{"formula": "TiGeSi2O8", "sg": "Imm2", "xc": "r²SCAN", "formation energy from the elements [eV per atom]": -2.70}
{"formula": "TaS2", "sg": "Pnnm", "xc": "PBE", "remark": "doubtful: it includes the strain energy of another functional's geometry", "formation energy from the elements [eV per atom]": -0.89, "expt.": "TaS2 (P63/mmc): formation enthalpy -354 kJ/mol (powder, Kubaschewski's thermochemical tables)"}
{"formula": "FePdRbF5", "sg": "Imma", "xc": "PBE+U", "formation energy from the elements [eV per atom]": -2.36}
{"formula": "AlSc2Y3N6", "sg": "P3m1", "case": "ordered P3m1 structure with 7% unlike-atom pairs", "xc": "LDA", "remark": "doubtful: it includes the strain energy of another functional's geometry", "formation energy from the elements [eV per atom]": -1.94}
{"formula": "WN", "sg": "F-43m", "xc": "r2SCAN+SOC", "formation energy from the elements [eV per atom]": 0.19, "expt.": "WN (phase not stated): formation enthalpy -24 kJ/mol"}
{"formula": "GaAlAs2", "sg": "P4/mmm", "xc": "LDA", "formation energy from the elements [eV per atom]": -0.16}
{"formula": "Al3In3N4P2", "sg": "P3m1", "xc": "LDA", "formation energy from the elements [eV per atom]": -0.50}
{"formula": "Pd3PbS4", "sg": "Pmmm", "xc": "LDA", "formation energy from the elements [eV per atom]": -0.36}
{"formula": "Ni3PtGe4", "sg": "R3", "xc": "PBEsol", "formation energy from the elements [eV per atom]": -0.23}
{"formula": "SnInK", "sg": "F-43m", "xc": "PET-OMAD-S (machine-learned potential)", "formation energy from the elements [eV per atom]": -0.08}
{"formula": "ZrSi3O8", "sg": "Immm", "xc": "r²SCAN", "formation energy from the elements [eV per atom]": -2.93}
{"formula": "Ti2PdPtGe4", "sg": "Pm", "xc": "PET-OMat-S (machine-learned potential)", "formation energy from the elements [eV per atom]": -0.43}
{"formula": "Al3CoN", "sg": "R3m", "xc": "PBEsol", "remark": "doubtful: it includes the strain energy of another functional's geometry", "formation energy from the elements [eV per atom]": -0.17}
{"formula": "CdO", "sg": "Fm-3m", "xc": "r2SCAN+D3(BJ)", "formation energy from the elements [eV per atom]": -1.27, "expt.": "formation enthalpy -258.2 kJ/mol (fcc, 298 K)"}
{"formula": "SnNaP", "sg": "P6_3mc", "xc": "PBEsol", "formation energy from the elements [eV per atom]": -0.31}
{"formula": "Ti2ZrPb3O9", "sg": "P4/mmm", "xc": "PBE", "remark": "doubtful: it includes the strain energy of another functional's geometry", "formation energy from the elements [eV per atom]": -2.28}
{"formula": "Hf3LaSrLiO9", "sg": "P3m1", "xc": "SevenNet-0 (machine-learned potential)", "formation energy from the elements [eV per atom]": -3.29}
{"formula": "ordered Hf0.5Zr0.5N", "sg": "P-6m2", "xc": "LAK", "formation energy from the elements [eV per atom]": -1.79}
{"formula": "Bi2SnP2I2", "sg": "R3m", "xc": "rev-vdW-DF2", "remark": "doubtful: it includes the strain energy of another functional's geometry", "formation energy from the elements [eV per atom]": -0.09}
{"formula": "ZrHfCaPbO6", "sg": "F-43m", "xc": "PBEsol", "formation energy from the elements [eV per atom]": -2.93}
{"formula": "Tl2HgC2", "sg": "P-3m1", "xc": "LDA", "remark": "doubtful: it includes the strain energy of another functional's geometry", "formation energy from the elements [eV per atom]": 1.65}
{"formula": "LuYLa2O6", "sg": "Pm", "xc": "SevenNet-0 (machine-learned potential)", "formation energy from the elements [eV per atom]": -3.50}
{"formula": "Pb2LaPS6", "sg": "C2/m", "xc": "PET-MAD-S 1.6 (machine-learned potential)", "formation energy from the elements [eV per atom]": -0.75}
{"formula": "V2NbHfS8", "sg": "P2/m", "xc": "LDA", "remark": "doubtful: the cells may be in different spin or electronic states, so their differences needn't come from the stated change", "formation energy from the elements [eV per atom]": -1.11}